{"formula": "ZnMg2N2", "sg": "P-3m1", "xc": "GGA-PBEsol", "remark": "doubtful", "direction-averaged hole mass mh (harmonic mean) [m_0]": 0.631}
{"formula": "GaBP2", "sg": "P3m1", "xc": "GGA-PBEsol", "Debye temperature from elastic constants [K]": 611.0}
{"formula": "L12 TiPd3", "xc": "GGA-PBEsol", "cell length a [angstrom]": 3.867, "density [g/cm³]": 10.54, "average nearest-neighbor distance [angstrom]": 2.735, "experiment": "a = 3.82 Å (diffraction)"}
{"formula": "GaAl2As3", "sg": "I-4m2", "xc": "GGA-PBE", "calculated energy gap [eV]": 1.1}
{"formula": "NaRhO2", "sg": "R-3m", "case": "in the CuRhO2 lattice", "xc": "MACE-MPA-0 (machine-learned potential)", "minimum optical phonon frequency ω_min at the Γ point (imaginary modes negative) [1/cm]": -188.9}
{"formula": "InBAs2", "sg": "R3m", "case": "in the GaBAs2 lattice", "xc": "LAK", "DOS near EF (about ±0.2 eV) [states/eV per atom]": 0.051}
{"formula": "Ag2BC2", "sg": "I4/mmm", "xc": "GGA-PBEsol", "average volume per atom [A^3/atom]": 12}
{"formula": "LaAuGe", "sg": "P6_3mc", "case": "+1.6% [0001] uniaxial strain", "xc": "revPBE", "remark": "doubtful", "DOS near EF (about ±0.2 eV) [states/eV per atom]": 0.310}
{"formula": "CdZnSe2", "sg": "P-4m2", "case": "-3% uniaxial strain along [001]", "xc": "WC", "calculated energy gap [eV]": 0.7, "experiment": "unstrained CdZnSe2 (alloy, F-43m): band gap 2.1 eV (experimental value quoted from Adachi's 2009 compilation)"}
{"formula": "aluminum arsenide", "case": "at 4 GPa", "xc": "r²SCAN", "average volume per atom [A^3/atom]": 22, "experiment": "AlAs (F-43m) at ambient pressure: volume 22.67 Å³/atom (diffraction)"}
{"formula": "zinc-blende beryllium sulfide", "case": "-0.5% [110] uniaxial strain", "xc": "LDA", "calculated minimum direct band gap [eV]": 5.443}
{"formula": "rhombohedral antimony", "sg": "R-3m", "case": "-1.5% (10-10) biaxial strain", "xc": "GGA-PBEsol", "remark": "doubtful: the k-mesh, or the interpolation on it, may be too coarse", "DOS near EF (about ±0.2 eV) [states/eV per atom]": 0.100}
{"formula": "AlBN2", "sg": "P3m1", "case": "+2.4% (10-10) biaxial strain", "xc": "AM05", "calculated minimum direct band gap [eV]": 4.604}
{"formula": "titanium aluminide", "sg": "P-3m1", "xc": "LDA", "formation energy per atom [eV per atom]": -0.2, "experiment": "TiAl (P4/mmm): formation enthalpy -75 kJ/mol"}
{"formula": "AgCuSn2", "sg": "P3m1", "xc": "GGA-PBEsol", "remark": "doubtful: the cell is unstable against strain in DFT", "elastic stiffness constant C11 [GPa]": 68.03, "elastic stiffness constant C12 [GPa]": 71.14, "elastic stiffness constant C13 [GPa]": 67.90, "elastic stiffness constant C33 [GPa]": 89.45, "elastic stiffness constant C44 [GPa]": -19.33}
{"formula": "blue gold (AuIn2)", "xc": "r²SCAN", "average volume per atom [A^3/atom]": 24, "experiment": "volume 22.91 Å³/atom (diffraction)"}
{"formula": "hexagonal tantalum diboride", "case": "at 6 GPa", "xc": "GGA-PBEsol", "DOS near EF (about ±0.2 eV) [states/eV per atom]": 0.325, "Fermi velocity averaged over the Fermi surface [10⁵ m/s]": 9.006, "Hill shear modulus [GPa]": 228.8, "E_VRH [GPa]": 561.9, "elastic stiffness constant C11 [GPa]": 673.8, "elastic stiffness constant C12 [GPa]": 155.3, "experiment": "TaB2 (P6/mmm) at ambient pressure: shear modulus 228 GPa (powder), Young's modulus 551 GPa"}
{"formula": "CdInGaTe4", "sg": "I-4", "xc": "HSE06@PBE", "calculated energy gap [eV]": 1.6}
{"formula": "RuCu", "sg": "P-6m2", "xc": "GGA-PBEsol", "cell length a [angstrom]": 2.607, "unit-cell edge length c [angstrom]": 4.291, "density [g/cm³]": 10.82, "average nearest-neighbor distance [angstrom]": 2.607}
{"formula": "Pt2GeSi", "sg": "P4/mmm", "case": "in the Ru2GeSi lattice", "xc": "PET-OMat-S (machine-learned potential)", "minimum optical phonon frequency ω_min at the Γ point (imaginary modes negative) [1/cm]": 77.99}
{"formula": "Ba2AsCl", "sg": "R-3m", "case": "on the lattice of Ba2PCl", "xc": "HSE06@PBE", "calculated energy gap [eV]": 1.6}
{"formula": "zinc-blende AlP", "sg": "F-43m", "case": "-1% uniaxial strain along [111]", "xc": "PBEsol on HSE06 bands + spin-orbit coupling", "isotropically averaged electron mobility μe at room temperature [cm2/V·s]": 522.1, "electron mobility μe in the loading direction at room temperature [cm2/V·s]": 478.6, "μn (⊥ stress, avg., 300 K) [cm2/V·s]": 543.8, "hole mobility μh at room temperature (averaged over directions) [cm2/V·s]": 168.5, "longitudinal hole mobility μh (along the stress, T = 300 K) [cm2/V·s]": 377.0, "300 K mobility of holes averaged over directions perpendicular to the stress [cm2/V·s]": 64.20, "experiment": "unstrained AlP (zincblende, F-43m): electron mobility 80 cm²/(V s) (300 K, high-purity)"}
{"formula": "cobalt monoboride", "sg": "Pnma", "xc": "GGA-PBEsol", "bulk modulus [GPa]": 332}
{"formula": "niobium arsenide", "sg": "I4_1md", "case": "at 2.5 GPa", "xc": "GGA-PBEsol", "cell length a [angstrom]": 3.427, "unit-cell edge length c [angstrom]": 11.53, "density [g/cm³]": 8.237, "average nearest-neighbor distance [angstrom]": 2.592, "minimum distance from As to its nearest neighbors [angstrom]": 2.592, "longest As–neighbour distance in the first coordination sphere [angstrom]": 2.598, "experiment": "NbAs (tetragonal NbAs-type, I41md) at ambient pressure: a = 3.452, c = 11.673 Å (300 K, powder XRD); NbAs (tetragonal, I41md) at ambient pressure: density 7.93 g/cm³"}